Simulation summary

Experiment gives C (diamond, Fd-3m) a band gap of 5.5 eV. B3LYP gives carbon [Ia3̄, no. 206] a theoretical energy gap of 4.32 eV.
DFT-PBEsol predicts that Ca₄Bi₂O [I4/mmm, no. 139] (-3% strain applied along the [001] axis) has a theoretical energy gap of 0.57 eV.
rVV10 gives GeSc₂Te₄ [R3̄m, no. 166] a theoretical energy gap of 0.73 eV.
In the lab, unstrained K2Hg3Ge2S8 (C2) shows a band gap of 2.7 eV. HSE06@PBE gives K2Hg3Ge2S8 [C2] (-1.5% uniaxial strain along [100]) a theoretical energy gap of 2.41 eV.
DFT-PBE predicts that RhRu₂Ni [P3m1, no. 156] has a theoretical energy gap of 0.00 eV.
PBE+D3(BJ) predicts that Sr2Ga3Al5 [P2] (at 1 GPa) has a theoretical energy gap of 0.00 eV.
In the lab, AlN (P63mc) shows a band gap of 6.1 eV (wurtzite, 0 K). DFT-HSE06 gives wurtzite aluminium nitride a theoretical energy gap of 5.87 eV.
HSEsol gives strontium zirconium trioxide [Pnma, no. 62] a theoretical energy gap of 5.32 eV.
DFT-PBE predicts that a sheet of NbSeTe has a theoretical energy gap of 0.00 eV.
DFT-PBEsol gives ScGe2TaO6 [Pmm2] a theoretical energy gap of 2.50 eV.
WC predicts that NiCuMg [P3m1, no. 156] (lattice fixed to that of NiCuIn) has a theoretical energy gap of 0.00 eV.
HSE06@PBE gives NaLiBi₂O₆ [R3, no. 146] a theoretical energy gap of 1.58 eV.